ZrGeO4 (P4/nbm) | PBE | elastic Debye temperature: 536.2 K
Hf$_2$Sn$_2$S$_3$Se$_5$, nanosheet | r2SCAN | ionization energy: 6.26 eV
YSc$_2$InN$_4$ (P2/m, no. 10) | PET-MAD-S 1.6+D3(BJ) (machine-learned potential) | shear modulus (Hill average): 125.5 GPa | Young's modulus (Hill average): 305.5 GPa | Poisson's ratio (Hill average): 0.217 | longitudinal speed of sound in a polycrystal: 7.688 km/s | transverse speed of sound in a polycrystal: 4.623 km/s | elastic Debye temperature: 658.5 K
cubic BaSnO3 (Pm-3m), +2% biaxial strain in the (111) plane, other dimensions held | PET-OMAD-S (machine-learned potential) | energy relative to the unstrained cell: 11.65 meV/atom | mean in-plane stress, positive in tension: 6.330 GPa
HfVS$_4$ (P$\bar{3}$m1, no. 164), (0001) in-plane biaxial strain of -1% | PBE+D3(BJ) | strain normal to the (0001) plane: 0.469 %
BaSb$_2$O$_6$ (P$\bar{3}$1m, no. 162), (11$\bar{2}$0)-plane biaxial strain: -3.6%, cell clamped out of plane | HSE06@PBE | computed band gap: 5.03 eV
Na$_3$Cl$_2$I (P$\bar{3}$m1, no. 164), (0001) in-plane biaxial strain of +1.6% | PBE (remark: without LO-TO splitting) | highest zone-center phonon frequency: 202 cm-1
ordered Ge$_{0.875}$Si$_{0.125}$ (Pmm2, no. 25), (100)-plane biaxial strain: +3%, cell clamped out of plane | HSE06 | computed band gap: 0.31 eV
GaScO$_3$ (C2/m, no. 12) | PBEsol (remark: doubtful) | hole mass (harmonic mean over directions): 1.401 m_e
VSnSSe$_3$ (P3m1, no. 156) | LDA | density of states within about 0.2 eV of the Fermi level: 0.530 states/eV per atom | spin polarisation near the Fermi level: 73.65 % | largest spin moment on one atom: 1.172 μB
cristobalite-type BAsO$_4$, uniaxial [110] strain of +1% | PBE | lowest optical phonon at the zone centre (negative if imaginary): 195.6 cm⁻¹
Li3Fe3TeO8 (R-3m), +0.8% uniaxial strain along [0001] | PBEsol | lattice constant a: 6.036 Å | lattice constant c: 14.78 Å | density: 4.742 g/cm³ | mean distance to the nearest neighbour: 2.029 Å | shortest distance from Li to its first shell of neighbours: 2.157 Å | longest distance from Li to its first shell of neighbours: 2.219 Å
Pb$_3$Ge$_2$Si (P3m1, no. 156) | PBEsol | density of states within about 0.2 eV of the Fermi level: 0.159 states/eV per atom
TaSbSe$_5$ (I4mm, no. 107) | PBEsol | volume: 44.7 Å³/atom
BaMn$_2$As$_2$ (I4/mmm, no. 139), spin-polarized, FM | AM05 | net magnetic moment: 0.77 μB/atom
In$_2$NP (P$\bar{4}$m2, no. 115) | PBE | formation energy: 0.05 eV/atom
Sn$_2$ZrS$_6$ (P$\bar{3}$m1, no. 164), in the unit cell of Sn$_2$PtS$_6$ | RPBE (remark: doubtful) | hole mass (harmonic mean over directions): 0.546 m_e
Fe2CoNiB4 (Pm) | MACE-MPA-0 (machine-learned potential) | volume: 7.8 Å³/atom
RuIr3O8 (C2/m), +1.5% shear strain between [001] and [100] | LDA | density of states within about 0.4 eV of the Fermi level: 0.453 states/eV per atom | energy relative to the unstrained cell: 1.749 meV/atom | shear stress: 3.678 GPa
ordered W$_{0.25}$Mo$_{0.75}$O$_3$ (Pm, no. 6) | rev-vdW-DF2 | mean electron effective mass: 0.88 m_e
epsilon-TiH$_2$ (I4/mmm, no. 139), (001) in-plane biaxial strain of -0.8% | LDA | density of states within about 0.2 eV of the Fermi level: 0.463 states/eV per atom | mean Fermi velocity: 2.149 10⁵ m/s
AgGaV$_2$O$_6$ (P4/mmm, no. 123) | PBEsol | density: 5.935 g/cm³ | mean distance to the nearest neighbour: 2.023 Å | lattice constant a: 3.741 Å | lattice constant c: 7.507 Å | mean distance from the Ga site to its 12 nearest neighbours: 2.634 Å
Li$_3$Ag$_2$F$_5$ (Immm, no. 71) | HSE06 | computed band gap: 2.61 eV
PtSi (P2$_1$3, no. 198) | rSCAN (remark: doubtful: it includes the strain energy of another functional's geometry) | formation energy: -0.41 eV/atom; vs measured: PtSi (Pnma): formation enthalpy = -120 kJ/mol (298.15 K)
TiVO4 (P21/c), -1.5% biaxial strain in the (001) plane | r2SCAN | lattice constant a: 5.335 Å | lattice constant b: 4.466 Å | lattice constant c: 5.455 Å | density: 4.529 g/cm³ | mean distance to the nearest neighbour: 1.901 Å | shortest distance from O to its first shell of neighbours: 1.875 Å
V$_2$SbTe$_2$ (P6$_3$/mmc, no. 194) | PET-OMat-S (machine-learned potential) (remark: doubtful: it includes the strain energy of another functional's geometry) | formation energy: -0.19 eV/atom
Bi$_2$FeAlO$_6$ (P4/mmm, no. 123) | CHGNet 0.3.0 (machine-learned potential) | lowest optical phonon at the zone centre (negative if imaginary): -226.0 cm⁻¹
Pb$_4$Zr$_2$Sb$_2$O$_{13}$ (Imm2, no. 44), external pressure of 3 GPa | PBEsol | volume: 14.2 Å³/atom
Cd8S3Te5 (P3m1), -1% uniaxial strain along [0001] | PBEsol (remark: doubtful: the gap is so narrow that the bands may be crossed or inverted) | computed smallest direct gap: 0.066 eV
GeFe2O4 (Fd-3m), +2.4% biaxial strain in the (110) plane | r2SCAN | density of states within about 0.4 eV of the Fermi level: 0.320 states/eV per atom | spin polarisation near the Fermi level: -97.84 % | largest spin moment on one atom: 3.661 μB; vs measured: GeFe2O4 (Fd-3m): ordered moment = 3 μB (for Fe, give or take 0.1, in a non-coplanar order with six propagation vectors, by neutron diffraction, on a single crystal)
Fe2HfTiO6 (R3), at 4.5 GPa | LDA | largest spin moment on one atom: 0.000 μB
ordered Mg$_{0.5}$Zn$_{0.5}$O (P3m1, no. 156) | PBE | volume: 12.3 Å³/atom